When L12 TiIr3 (space group Pm-3m, cubic) (biaxially strained by +1% in the (111) plane) is calculated with MS2, the volume per atom is 14.3 Å³/atom. When unstrained TiIr3 (Pm-3m) is measured, the volume is 14.21 Å³/atom (diffraction).
When monoclinic MgZn5S2Se4 (space group Cm, monoclinic) is calculated with GGA-PBEsol, the directional harmonic mean hole mass ⟨1/m_h*⟩⁻¹ is 0.331 m₀, the VRH shear modulus G is 26.35 GPa, the isotropic Young's modulus in the Voigt–Reuss–Hill (VRH) scheme is 69.68 GPa, the Voigt-Reuss-Hill Poisson ratio ν_VRH is 0.322 and the v_L (polycrystal) is 4.659 km s⁻¹.
When hexagonal RbCuSe (space group P-6m2, hexagonal) is calculated with GGA-PBEsol, the heat of formation is -0.64 eV per atom.
We ran HSE on cubic Cu7Sn (space group Fm-3m, cubic) and found that its bulk modulus B_0 is 118 GPa.
When tetragonal Ni4Se3O (space group I-42m, tetragonal) is calculated with PET-MAD-S 1.6 (machine-learned potential), the highest Gamma-point phonon wavenumber of the calculated cell is 444.5 cm^-1.
When cubic ordered HfAuIn0.25Ga0.75 (space group P-43m, cubic) is calculated with HSE12, the directional harmonic mean hole mass ⟨1/m_h*⟩⁻¹ is 0.463 m₀, the VRH shear modulus G is 64.16 GPa, the isotropic Young's modulus in the Voigt–Reuss–Hill (VRH) scheme is 166.0 GPa, the highest Gamma-point phonon wavenumber of the calculated cell is 194.8 cm^-1, the energy relative to the composition-weighted average of HfAuIn and HfAuGa in their F-43m forms is 9.698 meV atom⁻¹ and the Voigt-Reuss-Hill Poisson ratio ν_VRH is 0.293.
We ran HISS on monoclinic SrY2F8 (space group C2/m, monoclinic) (uniaxial [001] strain of -0.5%) and found that its theoretical band gap is 10.57 eV.
We ran r2SCAN+SOC on hexagonal Au5In (space group P-6m2, hexagonal) and found that its heat of formation is 0.02 eV per atom.
When rutile GeO2 is calculated with GGA-PBEsol, the volume per atom is 9.4 Å³/atom. In experiments on it, the volume is 9.26 Å³/atom (diffraction).
When NbCoRuSi2 (space group I-4m2) is calculated with HSE (remark: doubtful: the cells may be in different spin or electronic states, so their differences needn't come from the stated change), the lowest zone-center optical phonon frequency (negative if imaginary) is 89.54 cm^-1.
We ran GGA-PBEsol on cubic ZrFeRhGa (space group F-43m, cubic) (biaxially strained by -0.75% in the (001) plane) and found that its lowest zone-center optical phonon frequency (negative if imaginary) is 191.3 cm^-1.
When rhombohedral ordered AlAs0.4P0.6 (space group R3m, rhombohedral) (+1.5% equibiaxial strain in (0001), other strain components zero) is calculated with GGA-PBEsol, the ε_s is 11.2.
We ran GGA-PBEsol on orthorhombic MoV3C4 (space group Pmm2, orthorhombic) and found that its theoretical band gap is 0.00 eV.
We ran TM on monoclinic LaInCu2O4 (space group P2/m, monoclinic) (remark: doubtful: it includes the strain energy of another functional's geometry) and found that its energy relative to the composition-weighted average of LaCuO2 and InCuO2 in their R-3m forms is 66.26 meV atom⁻¹.
We ran HSE on cubic Ca4Po3Te (space group Pm-3m, cubic) (biaxially strained by +1.2% in the (001) plane) and found that its theoretical band gap is 2.22 eV.
We ran r²SCAN on cubic BaTaO3 (space group Pm-3m, cubic) and found that its bulk resistivity at room temperature is 10.1 μΩ·cm.